DFT results

W2MoO9 (Cmmm), (010) biaxial strain, ε = +1% by DFT-PBEsol -> strain energy E_s 4.253 meV/atom, mean in-plane stress (negative in compression) 4.674 GPa
GeSSe, sheet by DFT-PBE (remark: doubtful: the gap is so narrow that the bands may be crossed or inverted) -> computed E_g (direct) 0.701 eV
ZnO (F-43m) by DFT-r2SCAN -> volume per atom 11.9 A^3/atom; vs measured: ZnO (P63mc): volume 11.90 Å³/atom (293 K, diffraction)
Cs2MnFeS4 (Imm2), (001) biaxial strain, ε = -3% by optB88-vdW (remark: not the ground state; doubtful) -> electronic DOS in a window of about ±0.2 eV centered on the Fermi energy 0.286 states/eV per atom, spin polarisation in the vicinity of the Fermi level 1.37 %
Hf3TiO8 (P-4m2) by DFT-r2SCAN (remark: doubtful: it includes the strain energy of another functional's geometry) -> formation energy from the elements -3.68 eV/atom
AlF3 (Pm-3m), +2% biaxial strain in the (001) plane, other dimensions held by DFT-r2SCAN -> conduction-band effective mass 0.55 m0
h-BN (P63/mmc), at 3 GPa by DFT-r2SCAN -> computed E_gap 3.75 eV; vs measured: BN (hexagonal, P63/mmc) at ambient pressure: band gap 6.0 eV
kesterite CZTSe (I-4), (001) biaxial strain, ε = +1.2% by DFT-PBEsol -> volume per atom 22.9 A^3/atom; vs measured: unstrained Cu2ZnSnSe4 (I-42m): volume 22.93 Å³/atom (diffraction)
KBiGe2P4 (I-4) by DFT-PBE -> density 4.358 g/cm3, mean nearest-neighbour distance 2.494 Å, unit cell dimension a 6.884 Å, lattice constant c 8.319 Å, average nearest-neighbor distance at the 4-coordinate K site 2.970 Å
CoRh2CuAl8 (Cmmm), (100) biaxial strain, ε_∥ = -3%, ε_⊥ = 0 by DFT-PBE -> mean nearest-neighbour distance 2.448 Å, distance from aluminum to the closest atom in its first coordination shell 2.417 Å, maximum first-shell bond length around aluminum 2.935 Å
GaBNSb (R3m), at a pressure of 6 GPa by LAK -> electronic DOS in a window of about ±0.2 eV centered on the Fermi energy 0.088 states/eV per atom
Mg7Pr13Fe4 (R3m) by DFT-PBE -> volume per atom 27.9 A^3/atom